{"formula": "Ba2SrAl2As4", "sg": "C2/m", "xc": "GGA-PBEsol", "atomic volume [Å³/atom]": 27.4}
{"formula": "Sc4ZrCd5", "sg": "P4/mmm", "xc": "r²SCAN", "atomic volume [Å³/atom]": 21.8}
{"formula": "Co2NiAg3", "sg": "P3m1", "xc": "GGA-PBEsol", "atomic volume [Å³/atom]": 13.7}
{"formula": "AmCl3", "sg": "P63/m", "observed": "volume 24.86 Å³/atom (diffraction)", "xc": "MS-PBEl", "atomic volume [Å³/atom]": 25.9}
{"formula": "Ga5Al2As3Sb4", "sg": "R3m", "xc": "GGA-PBEsol", "atomic volume [Å³/atom]": 26.2}
{"formula": "ZrPd2CoSi4", "sg": "Pm", "xc": "MACE-MPA-0 (machine-learned potential)", "remark": "doubtful: it relaxed to a cell whose proportions differ from the given one's by over 8%", "atomic volume [Å³/atom]": 14.8}
{"formula": "Gadox (gadolinium oxysulfide)", "case": "+0.75% biaxial strain in the (11-20) plane", "observed": "unstrained Gd2O2S (P-3m1): volume 17.15 Å³/atom (293 K, diffraction)", "xc": "GGA-PBEsol", "atomic volume [Å³/atom]": 16.8}
{"formula": "SnPb2TeO4Br2", "sg": "Amm2", "case": "+1.2% biaxial strain in the (100) plane", "xc": "r²SCAN", "atomic volume [Å³/atom]": 20.8}
{"formula": "YCuSnS3", "sg": "P2_1/m", "case": "-1.5% biaxial strain in the (001) plane", "xc": "r²SCAN", "atomic volume [Å³/atom]": 21.7}
{"formula": "TiTaNiCu2", "sg": "P4/nmm", "case": "-2.4% biaxial strain in the (110) plane", "xc": "EAM (force field)", "remark": "doubtful: it relaxed to a cell whose proportions differ from the given one's by over 8%", "atomic volume [Å³/atom]": 13.6}
{"formula": "AgCdInSe3", "sg": "Cc", "xc": "SevenNet-l3i5+D3(BJ) (machine-learned potential)", "atomic volume [Å³/atom]": 28.1}
{"formula": "Nb2Co7", "sg": "C2/m", "case": "at 15 GPa", "xc": "PET-OMat-S (machine-learned potential)", "atomic volume [Å³/atom]": 11.3}